First-principles data

monoclinic Cu6Sn5 [No. 15] | r2SCAN meta-GGA | bulk modulus K 94 GPa; vs lab value: bulk modulus 84.4 GPa (ultrasonic pulse-echo)
cubic PdHg [No. 198] | r2SCAN meta-GGA | magnetic moment per atom 0.0 μB per atom
tetragonal Ta4NiGa [No. 124] | r2SCAN meta-GGA | crystallographic density D_x 14.60 g/cm³ | formation energy ΔE_cp relative to the most competing phases -6 meV per atom | energy of cohesion 6.84 eV atom⁻¹ | electronic DOS g(E_F) 0.50 per eV per atom
Ni2Se [P4/nmm], (112) surface, no spin | r2SCAN meta-GGA (remark: perhaps lowered by a distortion) | surface formation energy 0.2 J m-2
La3Pd7Ge4 [Immm], (123) surface | r2SCAN meta-GGA (remark: on (123), next to La and Pd) | energy of dissociatively adsorbed H2S with adjacent fragments, using the r²SCAN functional -1.71 eV
monoclinic K2CaWO2(PO4)2 [No. 5] | HSE06 hybrid DFT | computed minimum direct band gap 4.79 eV
hexagonal CaGa2P2 [No. 194], neutral V_Ga, Ga-rich | r2SCAN meta-GGA | formation enthalpy 2.2 eV
tetragonal zirconium oxide(001) surface [No. 137] | r2SCAN meta-GGA | r2SCAN-calculated energy of nondissociative adsorption of H2 -0.11 eV
hexagonal Sc2Si3O9 [No. 193] | r²SCAN, of the electrons alone, at long wavelengths | birefringence 0.013 | n 1.775
monoclinic Lu8Y7FeO16(O2)8 [No. 8] | r2SCAN meta-GGA | shear elastic modulus 65 GPa | Young's modulus of elasticity 171 GPa
monoclinic Rb3TcN3 [No. 14], H_i | r²SCAN, against HSE06's band edges | E_C − E_D 1.07 eV | acceptor ionization energy 1.19 eV | depth ΔE of the deepest defect level from the closer of E_c and E_v 1.07 eV
orthorhombic Sr2Cu3O5 [No. 65] | r²SCAN+U | highest magnetic moment on any atom 0.58 μB | μ_0M 0.00 T | energy of the lowest non-ferromagnetic order relative to the ferromagnetic state -148 meV per magnetic atom
rhombohedral LuFeCo2 [No. 166] | r2SCAN meta-GGA | highest magnetic moment on any atom 2.82 μB | μ_0M 1.01 T | magnitude of the spin polarisation P at the Fermi energy 64 % | energy of the lowest non-ferromagnetic order relative to the ferromagnetic state 99 meV per magnetic atom
rhombohedral Lu3BiO6 [No. 148] | r2SCAN meta-GGA | crystallographic density D_x 9.34 g/cm³ | formation energy ΔE_cp relative to the most competing phases 108 meV per atom | energy of cohesion 6.34 eV atom⁻¹
triclinic AgZn3InS5 [No. 1] | r²SCAN+rVV10 | magnetic moment per atom 0.0 μB per atom
tetragonal beryllium sulphate(100) surface | r2SCAN meta-GGA | ionization energy 9.1 eV
tetragonal AgHg2AlTe4 [No. 121] | r²SCAN+rVV10 | contribution of {001} to the surface area of the equilibrium crystal shape (ECS) 30.2 %
orthorhombic CsYF4 [No. 63] | HSE06 hybrid DFT | computed E_g 8.3 eV
triclinic AuRu11O48 [No. 1] | r²SCAN+rVV10 | V/N 15 Å^3/atom
orthorhombic Ti3MoIr2(100) surface [No. 65] | r2SCAN meta-GGA | surface formation energy 2.6 J m-2
orthorhombic CaLaGe2(001) surface [No. 38] | RPBE (remark: on the La side of (001), next to Ca, Ge and La) | RPBE energy of N2 fragments coadsorbed on neighboring sites -0.36 eV
orthorhombic LuGaO3 | r2SCAN meta-GGA | crystallographic density D_x 9.12 g/cm³ | formation energy ΔE_cp relative to the most competing phases 35 meV per atom | energy of cohesion 6.11 eV atom⁻¹; vs lab value: LuGaO3 (phase not stated): density 8.8 g/cm³
monoclinic rubidium hexatitanate [No. 12] | r2SCAN meta-GGA | V/N 13 Å^3/atom
monoclinic Zn3Se2S [No. 9] | HSE06 hybrid DFT | computed E_g 2.7 eV
alarsite (aluminium arsenate) | HSE06 hybrid DFT | minimum direct CB1–CB2 splitting near the CBM (HSE06, up to 5 eV) 1.17 eV
monoclinic Ta2S3(10-1) surface [No. 11] | r2SCAN meta-GGA | E_ad of O using r²SCAN -0.25 eV | E_ads of OH (r2SCAN) -0.59 eV | difference in adsorption energy (O minus OH) at the r2SCAN level 0.34 eV
triclinic rhenium ditelluride [No. 2], Mn_i | r²SCAN+rVV10, against HSE06's band edges | E_C − E_D 0.27 eV | depth ΔE of the deepest defect level from the closer of E_c and E_v 0.27 eV
Na2ReO3 [P63/mcm], (0001) surface | r2SCAN meta-GGA (remark: may be polar) | surface formation energy 1.3 J m-2
rock-salt CaTe [Fm-3m] | HSEsol | V/N 32 Å^3/atom; vs lab value: volume 31.93 Å³/atom (diffraction)
cubic Cs2SCl6 [No. 225] | r²SCAN+rVV10 | self-trapped hole level depth 1.12 eV | E_ST (hole) 0.47 eV
tetragonal RhCuBe2 [No. 123] | r2SCAN meta-GGA | current spin polarization (I_maj − I_min)/(I_maj + I_min) 0.00 % | min. plasma freq. over all directions 5.52 eV | maximum plasma frequency over all directions 7.21 eV | ρλ 9.4 10⁻¹⁶ Ω m² | resistivity–mean free path product along the most favorable axis 8.1 10⁻¹⁶ Ω m² | ρλ along the worst axis 13.9 10⁻¹⁶ Ω m²
tetragonal Ag2BeSiTe4 [No. 82] | the study of doping limits (r²SCAN+rVV10, against HSE06's band edges) | CBM energy minus n-type Fermi-level pinning energy 1.05 eV | p-type Fermi level limit above E_v -0.14 eV